{"formula": "GaLiO2", "sg": "No. 123", "experiment": "GaLiO2 (Pna21): volume 10.75 Å³/atom (diffraction)", "xc": "rSCAN", "volume [A^3/atom]": 8}
{"formula": "HfY2B6", "sg": "No. 166", "xc": "PET-OMAD-S (machine-learned potential)", "bulk modulus K [GPa]": 180}